| compound | symmetry | case | experiment | functional | result |
|---|---|---|---|---|---|
| CsSc2Te2 | I4/mmm, no. 139 | - | - | r2SCAN | ρ_calc 4.56 g/cm³; formation energy ΔEcp relative to the most competing phases 86 meV/atom; E_coh per atom 3.78 eV/atom; D(EF) 0.41 per eV per atom |
| YBi14MoAs8S12 | Cm | - | - | r2SCAN+rVV10 | formation energy from the elements -0.3 eV/atom |
| Ag16PdTa14WO48(10-14) surface | R-3, no. 148 | - | - | r2SCAN | surface energy 1.1 J/m2 |
| alpha-CdIn2Se4 | - | - | smallest direct gap = 1.72 eV (photocurrent spectral response in a photoelectrochemical cell) | r2SCAN+rVV10 | calculated direct gap Eg^dir 1.33 eV |
| Ga2HfSe2S2 | R3m, no. 160 | - | - | HSE06 | calculated direct gap Eg^dir 2.03 eV; calculated Eg (with SOC) 1.30 eV |
| CaO | P63/mmc, no. 194 | - | - | r2SCAN | static dielectric constant ε0 in the Fröhlich polaron model 8.5; average LO phonon energy 68 meV |
| Ga2GeTe(110) surface | I-42d, no. 122 | - | - | r2SCAN+rVV10 | ionisation energy 4.8 eV |
| Ag4Co3ReTe16(01-1) surface | P-1, no. 2 | slab: large | - | the study of adsorption in BEEF-vdW (on RPBE's structures) | σ_BEEF-vdW(ΔE_ads(H)) 0.10 eV; σ_BEEF-vdW(ΔE_ads(Cl)) 0.15 eV; BEEF-vdW ensemble standard deviation of E_ads(H) − E_ads(Cl) 0.12 eV |
| HfTa2Co2CuInSnGe | P3m1, no. 156 | - | - | r2SCAN | G 89.3 GPa; Young's modulus of elasticity 226 GPa |
| ScSi2 | Cmcm | - | - | r2SCAN | calculated band-gap energy 0.0 eV |
| Cu2SiS3 | Imm2, no. 44 | no spin | Cu2SiS3 (tetragonal): density = 3.63 g/cm³ (300 K, low-temperature allotrope) | r2SCAN | ρ_calc 4.00 g/cm³; E_coh per atom 4.08 eV/atom |
| Ti2GaGeC | Pnma, no. 62 | - | - | r2SCAN | total magnetic moment per atom 0.0 μB/atom |
| Mg3GaN | Pm-3m | - | - | r2SCAN | ρ_calc 3.37 g/cm³; formation energy ΔEcp relative to the most competing phases 91 meV/atom; E_coh per atom 3.00 eV/atom; D(EF) 0.27 per eV per atom |
| Pd3Te2 | R32, no. 155 | - | - | LDA | mean atomic volume 20 A^3/atom |
| WC-type HfS | - | - | - | r2SCAN+rVV10 | mean atomic volume 17 A^3/atom |
| Ti4Os5Ge | P4/m | (130) surface | - | r2SCAN | surface energy 3.0 J/m2 |